Within DFT-PBEsol, PtNi (112̄0) (P6̄m2, #187) (9.4 Å thick layer) is found to have a vacuum work function of 5.05 eV.

As measured, Li (phase not stated) has a work function of 2.9 eV (polycrystal, flagged as not well substantiated, field emission). Within DFT (r2SCAN), fcc lithium (110) (6.1 Å thick layer) is found to have a vacuum work function of 2.99 eV.

As_S in a sheet of GaSBr (doped with 8.33% arsenic) was studied in PBEsol+D3(BJ) (remark: doubtful), where its vacuum work function equals 5.97 eV.

Within DFT-PBEsol, the (11-20) surface of Ti2CN (R-3m) (4.5 Å film) is found to have a vacuum work function of 3.90 eV.

Within DFT-PBE, a (001) surface slab of molybdenum digermanide (MoGe₂) (thickness ≈ 12 Å, Al substituted for the outermost Ge) is found to have a vacuum work function of 3.49 eV.

Within r2SCAN+rVV10, a nanosheet of HfSeTe (Cm, #8) (1 layer thick) is found to have a vacuum work function of 4.88 eV.

The (101) surface of LaMn2Si2 (I4/mmm) (11.1 Å film) was studied in BLYP, where its vacuum work function equals 4.23 eV.

Within DFT-PBE, a (110) film of CoAl (about 10 Å thick, with Ti for the outermost Al) is found to have a vacuum work function of 4.63 eV.

A (10-10) film of Mg2PtSi (about 7 Å thick (on the ordered crystal's own axes), with Ag for the outermost Mg) was studied in DFT-PBEsol, where its vacuum work function equals 4.49 eV.

In experiments on the (111) surface of Rh (Fm-3m), the work function is 5.6 eV ((111) face). The (111) face of rhodium (Rh) (Fm3̄m, #225) (15.3 Å thick layer) was studied in DFT-PBEsol, where its vacuum work function equals 5.29 eV.

The (010) surface of TaW (Cmmm) (9.3 Å film) was studied in DFT-PBE, where its vacuum work function equals 4.74 eV.

Zn₃MgO₄ (010) (Amm2, #38) (11.9 Å thick layer) was studied in HSE06@PBE (remark: doubtful: the step to a band edge, which was taken from another method's bands, may not hold here), where its vacuum work function equals 6.24 eV.

NiCoGeSi (110) (Pmm2, #25) (4.4 Å thick layer) was studied in DFT (r2SCAN), where its vacuum work function equals 4.88 eV.

Within DFT-PBEsol, Mo₅W₂ (001) (C2/m, #12) (15.5 Å thick layer) is found to have a vacuum work function of 4.01 eV.

Within DFT (r2SCAN), VNb₃ (100) (Pmma, #51) (4.8 Å thick layer) is found to have a vacuum work function of 3.65 eV.

A nanosheet of CrAsBr (P3m1, #156) (thickness of 4 layers) was studied in rev-vdW-DF2 (remark: doubtful), where its vacuum work function equals 5.08 eV.

Within RPBE, B1 scandium nitride (110) (11.1 Å thick layer) is found to have a vacuum work function of 2.95 eV.

Within DFT-PBEsol, PbMg (100) (Pmma, #51) (10.7 Å thick layer) is found to have a vacuum work function of 3.79 eV.

Within DFT-PBEsol, the (100) surface of CrMn2Se3 (Immm) (5.6 Å film) is found to have a vacuum work function of 4.04 eV.

Within DFT (LDA), a nanosheet of Sc₂SeTe₂ (R3̄m, #166) (1 layer thick) (remark: doubtful) is found to have a vacuum work function of 5.29 eV.

Within DFT (r2SCAN), As_S in a sheet of molybdenum disulfide (MoS₂) (1 out of 24) (remark: doubtful) is found to have a vacuum work function of 6.13 eV.

Within revPBE, L10 GaTi (110) (P4/mmm, #123) (21.6 Å thick layer) is found to have a vacuum work function of 3.65 eV.

GaAu (001) (Pnma, #62) (16.1 Å thick layer) was studied in PBE+D4, where its vacuum work function equals 4.10 eV.

A nanosheet of WNbSe₄ (Pmn2₁, #31) (1 layer thick) was studied in PBE+D3(BJ), where its vacuum work function equals 5.44 eV.